Simulation summary

crystal & symmetry & method & volume [Å³/atom] & measured \\
\hline
Ag2Se & Cmc21 & r2SCAN+rVV10 & 20.2 & Ag2Se (P212121): volume = 19.86 Å³/atom (290 K, diffraction) \\
tetragonal PbBiO$_{4}$ (lead bismuth oxide) & P4/mmm, No. 123 & r²SCAN & 13.0 & - \\
HgCoF5 & P-1 & r2SCAN+rVV10 & 12.7 & - \\
Li4ZnIrO6 & C2 & HSE06 & 9.1 & - \\